[HSE06+D3] Rb2HgSnTe4 in I-42m: average volume per atom = 33.6 A^3/atom; vs measured: volume = 35.31 Å³/atom (100 K, diffraction)
[r2SCAN+rVV10] BiScS₃ in R3c: lowest formation energy of an A_B + B_A antisite defect pair = 0.52 eV
[r2SCAN+rVV10] BiSb₃Se₆ in P2₁/m: bulk modulus B = 30 GPa
[r2SCAN0] Mg₁₅TiSi₈O₃₂ in R-3m: average volume per atom = 9.3 A^3/atom